First-principles data

Q: What does MS2 give for TiCr2NbO8 [No. 21] (P = 6 GPa)?
A: The density of states within about 0.4 eV of the Fermi level is 0.153 states/eV per atom, the spin polarisation near the Fermi level is 99.98 % and the largest spin moment on one atom is 2.388 μB.

Q: What does GGA-PBEsol give for PtAuAg2 [R-3m]?
A: The formation energy is -0.04 eV/atom.

Task: estimate the HSE06 result for wurtzite InN [P63mc].
Answer: calculated band gap 0.51 eV
In the lab, InN (P63mc) shows a band gap of 0.7 eV (approximate).

Q: What does OFR2 give for cubic CdSe [No. 216] (uniaxial strain ε = +1.5% along [111])?
A: The hole mass (harmonic mean over directions) is 0.191 m_e, the energy relative to the unstrained cell is 0.747 meV/atom and the uniaxial stress, positive in tension is 0.848 GPa.
When unstrained CdSe (P63mc) is measured, the hole mass is 0.6 m_e (density-of-states).

Task: estimate the GGA-PBEsol result for Cd4HgO5 [No. 12] ((001) biaxial strain, ε = +3.6%).
Answer: energy relative to the unstrained cell 15.64 meV/atom and mean in-plane stress, positive in tension 4.971 GPa

Q: What does r²SCAN give for a two-dimensional crystal of VBr3?
A: The mean distance to the nearest neighbour is 2.535 Å, the height between the outermost atoms is 2.918 Å, the lattice constant a is 6.558 Å and the mean distance from the Br site to its 2 nearest neighbours is 2.535 Å.

Task: estimate the r²SCAN result for Na2ZnBr2I2 [No. 1] (remark: without LO-TO splitting).
Answer: highest zone-center phonon 202 cm-1

Task: estimate the PET-MAD-S 1.6 (machine-learned potential) result for AlGa4NAs4 [No. 160].
Answer: elastic constant C44 37.97 GPa, Poisson's ratio (Hill average) 0.361 and Vickers hardness (empirical estimate) 3.584 GPa

Task: estimate the PET-OMat-S (machine-learned potential) result for Pt2Si [No. 139] ((100) biaxial strain, ε = +1.2%).
Answer: volume 15.9 Å³/atom
As measured, unstrained Pt2Si (I4/mmm) has a volume of 15.49 Å³/atom (diffraction).

Q: What does LDA give for ScGeSbTe4 [No. 160]?
A: The density of states within about 0.2 eV of the Fermi level is 0.121 states/eV per atom.

Task: estimate the GGA-PBEsol result for Mg3La3IrPd2 [No. 189].
Answer: volume 22.8 Å³/atom

Q: What does PET-MAD-S 1.6 (machine-learned potential) give for Ag3CuCl8 [No. 166] (remark: without LO-TO splitting)?
A: The highest zone-center phonon is 279 cm-1.

Task: estimate the GGA-PBEsol result for SrIrIn2 [No. 63].
Answer: density of states within about 0.2 eV of the Fermi level 0.478 states/eV per atom

Q: What does r²SCAN give for C15 TiCr2 (P = 8 GPa)?
A: The lattice constant a is 6.729 Å, the density is 6.620 g/cm³, the mean distance to the nearest neighbour is 2.516 Å, the shortest distance from Ti to its first shell of neighbours is 2.790 Å, the longest distance from Ti to its first shell of neighbours is 2.914 Å and the change in volume is -3.415 %.
Measurements on TiCr2 (Fd-3m) at ambient pressure find a = 6.943 Å.

Task: estimate the PBEsol+DMFT result for K2FeRuO6 [No. 160] (uniaxial strain ε = -0.5% along [0001]).
Answer: largest lasting moment of a d shell in the paramagnet 1.629 μB and largest instantaneous moment of a d shell 2.248 μB

Task: estimate the HSE06 result for Cd3SnSeTe3 [No. 160] (remark: doubtful: it includes the strain energy of another functional's geometry).
Answer: formation energy -0.41 eV/atom

Task: estimate the LDA result for Nb5B6 [No. 65].
Answer: density of states within about 0.4 eV of the Fermi level 0.289 states/eV per atom

Task: estimate the rev-vdW-DF2 result for Nb2MoSe4Te2 [No. 156].
Answer: density of states within about 0.2 eV of the Fermi level 0.835 states/eV per atom

Q: What does LDA give for LaTaO4 [Pbca]?
A: The electron effective mass is 0.51 m_e.

Task: estimate the EAM (force field) result for Ti2WAl2 [No. 12] ((001) biaxial strain, ε = -1.2%) (remark: doubtful: it relaxed to a cell whose proportions differ from the given one's by over 8%).
Answer: energy relative to the unstrained cell 2.684 meV/atom and mean in-plane stress, positive in tension -2.030 GPa

Task: estimate the r²SCAN result for CdAl4Sb4Se [No. 160].
Answer: electron effective mass 0.15 m_e

Task: estimate the mTASK result for MgMnTeO6 [P312] (at 6 GPa) (remark: not the ground state).
Answer: magnetic moment 0.33 μB/atom

Task: estimate the PET-OMat-S (machine-learned potential) result for CaCo2Sn2 [No. 139].
Answer: elastic constant C44 25.66 GPa, Poisson's ratio (Hill average) 0.329, longitudinal speed of sound in a polycrystal 4.136 km/s, transverse speed of sound in a polycrystal 2.087 km/s and elastic Debye temperature 255.2 K

Task: estimate the SCC-DFTB+LJ (tight binding) result for C28H30O2S2 [No. 2].
Answer: calculated band gap 1.57 eV

Q: What does r²SCAN give for Mg2Si2SbPAs2 [No. 5]?
A: The electron effective mass is 0.29 m_e.

Q: What does HSE06+D3 give for CH7N7O4 [No. 7] ((001) biaxial strain, ε = +1.5%)?
A: The calculated smallest direct gap is 4.008 eV, the energy relative to the unstrained cell is -0.052 meV/atom and the mean in-plane stress, positive in tension is 0.172 GPa.

Task: estimate the MACE-MPA-0 (machine-learned potential) result for Pd4AuAgSn4 [No. 6] (remark: without LO-TO splitting).
Answer: highest zone-center phonon 183 cm-1

Task: estimate the r²SCAN result for Ge6Si5C3 [Cm] (-2% uniaxial strain along [001]).
Answer: lattice constant a 25.82 Å, lattice constant b 3.605 Å, lattice constant c 5.052 Å, density 4.404 g/cm³, mean distance to the nearest neighbour 2.065 Å and shortest distance from Si to its first shell of neighbours 1.907 Å

Task: estimate the r²SCAN result for Hf3AgCu2Zn3 [P-62m].
Answer: calculated band gap 0.00 eV

Task: estimate the HSE06 result for NbMoCu3Al3 [Pmm2] (+1.2% uniaxial strain along [001]).
Answer: calculated band gap 0.00 eV

Task: estimate the GGA-PBEsol result for SmZn2Ge2 [I4/mmm] (on the lattice of SmAg2Ge2).
Answer: density of states within about 0.2 eV of the Fermi level 2.260 states/eV per atom, spin polarisation near the Fermi level 85.19 % and largest spin moment on one atom 5.520 μB

Q: What does MS1 give for K2MnI6 [No. 225]?
A: The largest spin moment on one atom is 3.340 μB.